DFT results

Ga2AuCuTa8 [P422, #89]; r²SCAN; unit-cell edge length a: 6.320 Å; c-axis lattice parameter: 5.092 Å; ρ_calc: 15.08 g/cc; average nearest-neighbor distance ⟨d_NN⟩: 2.613 Å; average bond length from Ga to its 10 closest atoms: 2.677 Å
CuRb4Si2O7 [P-1, #2]; r²SCAN; unit-cell edge length a: 6.279 Å; length of lattice vector b: 7.132 Å; c-axis lattice parameter: 7.157 Å
Ga3AlAg4Se8 [P1, #1]; PET-OMAD-S (machine-learned potential); transverse sound velocity v_t of the polycrystalline aggregate: 1.740 km/s; Debye temperature from elastic constants: 201.5 K
GaNi2Si [P4/mmm, #123], Pd substituting for Ni, 1 in 16; SOGGA (remark: doubtful: it includes the strain energy of another functional's geometry); ΔE_sub: 0.28 eV
(1 1 0) Co5Hf4Y surface [P4/mmm, #123], 8.9 Å film; r²SCAN; density of states within about 0.2 eV of the Fermi energy: 0.648 states/eV per atom; spin polarization near the Fermi level: -4.66 %; largest single-site spin moment (m_max): 1.343 Bohr magnetons
Ni9Si2Sb [P4/mmm, #123], neutral Sb vacancy defect, 48-atom cell; HISS; density of states within about 0.4 eV of the Fermi energy: 0.443 states/eV per atom
FePtCu2 [I-4m2], (100) surface, 5.5 Å film; EAM (force field); surface energy γ: 2.14 J/m^2
AlMoTi2, thin (110)-oriented layer, about 14 Å thick, with W for the outermost Ti; HSEsol; calculated bandgap energy: 0.00 eV
Cd2OSe [Cmc21], (110) surface, 3.6 Å film; GGA-PBEsol; surface energy γ: 0.29 J/m^2
SnCa6O8 [Fm-3m, #225]; GW (G0W0@HSE06); calculated widest band gap in the vicinity of the Fermi level: 5.530 eV; calculated energy separation between the highest filled and lowest empty states: 5.530 eV
In2Te3 [R-3c, #167]; r2SCAN+D3(BJ); density of states within about 0.2 eV of the Fermi energy: 0.117 states/eV per atom
rocksalt SnAs; r²SCAN; unit-cell edge length a: 5.750 Å [lab value: a = 5.721 Å (rock salt (NaCl type), powder XRD)]
Ba3V2O8 [R-3m], Ir substituting for V, 1 in 8; GGA-PBEsol; ΔE_sub: 8.61 eV
IrN2 [P2_1/c, #14]; DD-r2SCANH; calculated widest band gap in the vicinity of the Fermi level: 0.829 eV; calculated energy separation between the highest filled and lowest empty states: 0.829 eV
Ra2TeF2 [I4/mmm, #139], As substituting for Te, 1 in 5; BEEF-vdW; calculated widest band gap in the vicinity of the Fermi level: 1.836 eV
Ga4Rh2Mg [P4_2/mnm, #136], neutral Ga vacancy defect, 28-atom cell, from the pure elements; DFT-LDA (remark: doubtful: it includes the strain energy of another functional's geometry); formation energy: 1.78 eV
NbRhCo4 [F-43m], neutral Co-on-Rh antisite, 24-atom cell; r²SCAN; density of states within about 0.4 eV of the Fermi energy: 1.018 states/eV per atom; spin polarization near the Fermi level: -59.82 %; net spin magnetization integrated over the cell: 28.06 Bohr magnetons; largest single-site spin moment (m_max): 1.848 Bohr magnetons
LiO2Cl, S substituting for Cl in a sheet, 1 in 8; HSE; unit-cell edge length a: 4.655 Å; height difference Δz between the highest and lowest atoms: 3.817 Å; mean distance between the dopant and its 2 nearest neighbours: 1.506 Å; relative variation of the area per atom: -0.535 %
AlSbO4 [C2/m, #12]; HSE; calculated bandgap energy: 4.19 eV
(11-20) Pd2BaGe surface [P6_3/mmc, #194], 4.4 Å film; vdW-DF3-opt1 (remark: doubtful); workfunction: 3.56 eV
L10 AlMn, As substituting for Al, 1 in 16; HSE (remark: doubtful: it includes the strain energy of another functional's geometry); ΔE_sub: 0.52 eV
Mg3La3Au2In [P-62m], (10-10) surface, 6.5 Å film; MS-B86bl; workfunction: 2.59 eV
(1 1 0) Cu2Ni3Co surface [P4mm, #99], 5.2 Å film; HSE; calculated bandgap energy: 0.00 eV
(11-20) BiHgAs surface [P3m1, #156], 4.1 Å film; HSE; calculated bandgap energy: 0.65 eV
(10-11) Ir3Fe2 surface [R-3m, #166], 9.2 Å film; r²SCAN; surface energy γ: 2.73 J/m^2
(1 0 0) AgRaPoF surface [P4/nmm, #129], 4.7 Å film; GGA-PBEsol; ionisation energy: 3.63 eV
(0 0 1) MnScGe surface [I4/mmm, #139], 6.7 Å film; DFT-LDA (remark: doubtful: it includes the strain energy of another functional's geometry); surface energy γ: 1.01 J/m^2
Zn2MgS2Se [Cm, #8], Ca substituting for Mg, 1 in 6; r²SCAN; unit-cell edge length a: 13.08 Å; length of lattice vector b: 3.961 Å; c-axis lattice parameter: 5.629 Å; mean distance between the dopant and its 4 nearest neighbours: 2.688 Å; relative change in volume per atom: 1.757 %
Mg5Ca2As3N2 [I4/mmm, #139], Si substituting for As (12-fold site), 1 in 12; GGA-PBEsol; ΔE_sub: 1.94 eV
Ga2SeS [Imm2]; r2SCAN+D3(BJ); reciprocal of the direction-averaged inverse hole effective mass: 0.409 m_0
(1 0 0) InMg2SrGe surface [I4mm, #107], 9.1 Å film; HSEsol; calculated bandgap energy: 0.00 eV
TaHfSe3Te [P3m1, #156], As substituting for Te, 1 in 4; vdW-DF2 (remark: doubtful: it includes the strain energy of another functional's geometry); ΔE_sub: 0.03 eV